InNaK2O3 (Cmme, orthorhombic) by an optimally tuned hybrid with spin-orbit coupling -> theoretical energy band gap 4.25 eV
AlGaSr3As4 (C2, monoclinic) by HSE06 -> theoretical energy band gap 1.61 eV
GaOCl (P4/nmm) by HSE06 -> theoretical energy band gap 4.06 eV
Cs3RbH4 (Im-3m) by DD-RSH-CAM with spin-orbit coupling -> theoretical energy band gap 4.31 eV
2H-cadmium(II) iodide (P-3m1, trigonal) by HSE06 -> theoretical energy band gap 3.25 eV [experimental value: band gap 3.48 eV (an indirect gap, at 77 K, by optical absorption, on a single crystal)]
CoUSb2 (I4/mmm, tetragonal) by r2SCAN -> theoretical energy band gap 0.00 eV
YOCl (R-3m) by r²SCAN+D4 -> theoretical energy band gap 4.80 eV
BaLa4Y5 (P-3m1) by PBE -> theoretical energy band gap 0.00 eV
Tl2C2O4 (thallium oxalate) (P2_1/c, monoclinic) by HSE06 -> theoretical energy band gap 3.84 eV
ZrPdAg (I4mm) by r2SCAN -> theoretical energy band gap 0.00 eV
LuSF (I4/m) by r2SCAN -> theoretical energy band gap 3.42 eV
ZnRaOS (Cmcm, orthorhombic) by HSE06 -> theoretical energy band gap 3.30 eV
thortveitite-type thulium disilicate by r2SCAN (remark: 4f levels left out) -> theoretical energy band gap 5.49 eV
LaScO3 (Imma) by HSE06 -> theoretical energy band gap 5.57 eV [experimental value: LaScO3 (Pnma): band gap 6.0 eV (onset of optical conductivity)]
LuNaTe2 (Fd-3m, cubic) by HSE06 -> theoretical energy band gap 1.96 eV
AgPd2LuSr (Pmmn, orthorhombic) by r2SCAN -> theoretical energy band gap 0.00 eV